GGA-PBEsol gives In2GaAlP3Sb (space group Cm) (+1% biaxial strain in the (001) plane) a mean atomic volume of 25 A^3/atom. r²SCAN predicts that YRu2GeP (space group I4mm) has an electrical resistivity at 300 K of 15 μΩ·cm. MACE-MPA-0 (machine-learned potential) predicts that HgAl4As4S (space group R3m) has a lowest optical-branch frequency at the BZ center (negative for an imaginary mode) of 22.49 cm^-1. In experiments on AuLi3 (Fm-3m), the volume is 15.64 Å³/atom (diffraction). HSE predicts that AuLi3 (space group Pm-3m) has a mean atomic volume of 16 A^3/atom. SevenNet-0 (machine-learned potential) gives ScCd2BiO6 (space group R3) a lowest optical-branch frequency at the BZ center (negative for an imaginary mode) of 77.53 cm^-1. HSE gives tetragonal intermetallic HfAu<sub>5</sub>Al (space group P4/mmm) (with the lattice vectors of HfPt<sub>5</sub>Al) a density of states N(E) averaged over approximately E<sub>F</sub> ± 0.2 eV of 0.455 states/eV per atom. r²SCAN gives trigonal Cd<sub>2</sub>SeS (space group P3m1) (1/1 superlattice) a highest Γ-point phonon frequency of the simulation cell of 260.7 cm^-1. SevenNet-l3i5 (machine-learned potential) predicts that tetragonal Al<sub>4</sub>NP<sub>2</sub>Sb (space group P-4m2) has a mean atomic volume of 19 A^3/atom. GGA-PBEsol gives triclinic TlCdInI<sub>5</sub>Br (space group P1) an average ε<sub>∞</sub> of 5.389 and a long-wavelength index of refraction (isotropic average) of 2.321. AM05 predicts that rhombohedral Ti<sub>3</sub>Mo<sub>2</sub>Si<sub>2</sub>C<sub>7</sub> (space group R3m) (remark: doubtful: it includes the strain energy of another functional's geometry) has an enthalpy of formation of 0.1 eV per atom. LDA (VWN) predicts that tetragonal intermetallic VCuAl<sub>2</sub> (space group P4/mmm) has a density of states N(E) averaged over approximately E<sub>F</sub> ± 0.2 eV of 0.412 states/eV per atom and an average v<sub>F</sub> of 3.732 10⁵ m/s. GGA-PBEsol predicts that trigonal scandium aluminum fluoride (Sc<sub>2</sub>AlF<sub>9</sub>) (space group P-3m1) ((0001)-plane biaxial strain: -0.8%) has an ε<sub>s</sub> of 7. HSE predicts that hexagonal intermetallic Sr<sub>5</sub>Mg (space group P-62m) (remark: doubtful: the average over energy may be far from the value at the Fermi level itself, and can even change the other way) has a density of states N(E) averaged over approximately E<sub>F</sub> ± 0.2 eV of 0.766 states/eV per atom. Experimentally, RhIn (Pm-3m) has a = 3.2 Å (CsCl type (B2)). r²SCAN gives CsCl-type RhIn (space group Pm-3m) an a-axis lattice constant of 3.204 Å, a ρ<sub>calc</sub> of 10.99 g/cm^3, a mean nearest-neighbour distance of 2.775 Å and an average nearest-neighbor distance around Rh (CN = 8) of 2.775 Å. r²SCAN predicts that monoclinic BaSrH<sub>3</sub>Cl (space group C2/m) has a m<sub>e</sub>* of 0.58 m_e. GGA-PBEsol predicts that triclinic K<sub>2</sub>In<sub>2</sub>SiGe<sub>3</sub>O<sub>12</sub> (space group P1) has a mean atomic volume of 13 A^3/atom.